Computed values

Ga2Al3As5 (Cm), -0.8% uniaxial strain along [100]
functional: HSE06
remark: without LO-TO splitting
maximum zone-center phonon frequency (no LO-TO splitting): 376 cm^-1

VIr2Zn (P4/mmm, No. 123), (001) biaxial strain, ε = +1%
functional: r2SCAN
remark: without LO-TO splitting
maximum zone-center phonon frequency (no LO-TO splitting): 297 cm^-1

NiCoO2 (R-3m), on the lattice of PtCoO2
functional: CHGNet 0.3.0 (machine-learned potential)
remark: without LO-TO splitting
maximum zone-center phonon frequency (no LO-TO splitting): 496 cm^-1

LaRu2Zn2C (P4/mmm, No. 123)
functional: PET-OMAD-S (machine-learned potential)
remark: without LO-TO splitting
maximum zone-center phonon frequency (no LO-TO splitting): 462 cm^-1

β-V2O5, (001) biaxial strain, ε = -2.4%
functional: r2SCAN+D3(BJ)
remark: without LO-TO splitting
maximum zone-center phonon frequency (no LO-TO splitting): 1109 cm^-1
experiment: unstrained V2O5 (P21/m): highest zone-centre phonon = 1017 cm⁻¹ (powder, Raman spectroscopy)

Sc2ZnSnN4 (Pm, No. 6)
functional: PBEsol
remark: without LO-TO splitting
maximum zone-center phonon frequency (no LO-TO splitting): 658 cm^-1

Sr2MnSnO6 (I4/m, No. 87), (001) biaxial strain, ε = -1.2%
functional: r2SCAN
remark: without LO-TO splitting
maximum zone-center phonon frequency (no LO-TO splitting): 798 cm^-1

C3Si2 (I41/amd)
functional: MACE-MPA-0 (machine-learned potential)
remark: without LO-TO splitting
maximum zone-center phonon frequency (no LO-TO splitting): 780 cm^-1

SnZnS2 (R-3m)
functional: N12
remark: without LO-TO splitting
maximum zone-center phonon frequency (no LO-TO splitting): 251 cm^-1

ZnGa2O4 spinel
functional: SevenNet-0+D3(BJ) (machine-learned potential)
remark: without LO-TO splitting
maximum zone-center phonon frequency (no LO-TO splitting): 673 cm^-1
experiment: highest zone-centre phonon = 714 cm⁻¹ (Raman)

Hf3MoC4 (Pm-3m)
functional: PBEsol
remark: without LO-TO splitting
maximum zone-center phonon frequency (no LO-TO splitting): 591 cm^-1

Ba4Pt2ZnCuSb4 (Imm2), -1% uniaxial strain along [001]
functional: PBEsol
remark: without LO-TO splitting
maximum zone-center phonon frequency (no LO-TO splitting): 190 cm^-1

Au3In4 (Cmmm, No. 65)
functional: PBEsol
remark: without LO-TO splitting
maximum zone-center phonon frequency (no LO-TO splitting): 156 cm^-1

Mg3Zn4Se7 (R3m, No. 160)
functional: PBEsol
remark: without LO-TO splitting
maximum zone-center phonon frequency (no LO-TO splitting): 334 cm^-1

CaOF (C2/m)
functional: PBEsol
remark: without LO-TO splitting
maximum zone-center phonon frequency (no LO-TO splitting): 898 cm^-1

Sn2S3Te (P-3m1)
functional: SevenNet-0+D3(BJ) (machine-learned potential)
remark: without LO-TO splitting
maximum zone-center phonon frequency (no LO-TO splitting): 265 cm^-1

VRhZn (P4/nmm, No. 129), (001) plane strained biaxially by -3%, remaining dimensions unchanged
functional: PET-OMAD-S (machine-learned potential)
remark: without LO-TO splitting
maximum zone-center phonon frequency (no LO-TO splitting): 343 cm^-1

ScSi2 (Cmcm, No. 63), in the ScGe2 lattice
functional: r2SCAN
remark: without LO-TO splitting
maximum zone-center phonon frequency (no LO-TO splitting): 410 cm^-1

Zr2VAl3 (R-3m)
functional: HSE06
remark: without LO-TO splitting
maximum zone-center phonon frequency (no LO-TO splitting): 456 cm^-1

Sn5C3 (R3m, No. 160)
functional: PET-OMAD-S (machine-learned potential)
remark: without LO-TO splitting
maximum zone-center phonon frequency (no LO-TO splitting): 1036 cm^-1

Mg2Zn2STe3 (Pmm2, No. 25), in the Mg2Cd2STe3 lattice
functional: PBEsol
remark: without LO-TO splitting
maximum zone-center phonon frequency (no LO-TO splitting): 293 cm^-1

SnGe5Si2 (Cmm2, No. 35), (001) biaxial strain, ε = +4.5%
functional: PBEsol
remark: without LO-TO splitting
maximum zone-center phonon frequency (no LO-TO splitting): 348 cm^-1

NbPtAl2 (P4/mmm, No. 123), uniaxial [001] strain of -0.75%
functional: SevenNet-l3i5 (machine-learned potential)
remark: without LO-TO splitting
maximum zone-center phonon frequency (no LO-TO splitting): 366 cm^-1

MgScAgNi (F-43m)
functional: PET-OMat-S (machine-learned potential)
remark: without LO-TO splitting
maximum zone-center phonon frequency (no LO-TO splitting): 257 cm^-1

Mn2OsSi (Pmmm, No. 47)
functional: PBEsol
remark: doubtful; without LO-TO splitting
maximum zone-center phonon frequency (no LO-TO splitting): 373 cm^-1

Y2NBi (P4/nmm, No. 129), (110) biaxial strain, ε = +2%
functional: HSE06
remark: without LO-TO splitting
maximum zone-center phonon frequency (no LO-TO splitting): 496 cm^-1

RbIF6 (R-3, No. 148)
functional: SevenNet-0 (machine-learned potential)
remark: without LO-TO splitting
maximum zone-center phonon frequency (no LO-TO splitting): 550 cm^-1

Zn2HgTe3 (I212121, No. 24)
functional: Stillinger-Weber (force field)
remark: without LO-TO splitting
maximum zone-center phonon frequency (no LO-TO splitting): 244 cm^-1

Cu4SiGeS6 (Cm), on the lattice of Cu4SiGeSe6
functional: PET-OMat-S (machine-learned potential)
remark: without LO-TO splitting
maximum zone-center phonon frequency (no LO-TO splitting): 466 cm^-1

LuTaSe4 (P2/c), -1% uniaxial strain along [010]
functional: HSE06
remark: without LO-TO splitting
maximum zone-center phonon frequency (no LO-TO splitting): 273 cm^-1

Li3YP2 (P-3m1, No. 164)
functional: PET-OMAD-S (machine-learned potential)
remark: without LO-TO splitting
maximum zone-center phonon frequency (no LO-TO splitting): 478 cm^-1

BaFe2C2 (I4/mmm, No. 139)
functional: MACE-MPA-0 (machine-learned potential)
remark: without LO-TO splitting
maximum zone-center phonon frequency (no LO-TO splitting): 561 cm^-1